Computed values

crystal & symmetry & system & lab value & theory & result \\
\hline
SrPdSn$_{2}$ & Pnma, No. 62 & - & - & r2SCAN & volume 25.1 Å3/atom \\
Au2Ga2S3Se & R3m & on the lattice of In2Ga2S3Se & - & rev-vdW-DF2 & density of states within about 0.2 eV of the Fermi energy 0.292 states/eV per atom \\
TiWO4 & C2/m & - & - & PBEsol & calculated energy band gap 0.00 eV \\
FeAu & R$\bar{3}$m, No. 166 & spins ferromagnetic & FeAu (P4/mmm): ordered moment 2.5 μB (film, for Fe) & PBEsol+SOC & density of states within about 0.4 eV of the Fermi energy 0.917 states/eV per atom; maximum site-projected spin moment 2.803 μ_B; max. abs. orbital moment on a single atom 0.101 μ_B \\